Computed values

Crystal; Symmetry; Case; experiment; Method; Remark; Highest optical phonon frequency at Γ [1/cm]
2H-SiC; #186; -1.5% equibiaxial strain in (10-10); unstrained SiC (3-layer polytype, F-43m): highest zone-centre phonon 795 cm⁻¹ (Raman); PET-OMat-S+D3(BJ) (machine-learned potential); without LO-TO splitting; 865
TaHfC; #156; -; -; PET-MAD-S 1.6 (machine-learned potential); without LO-TO splitting; 568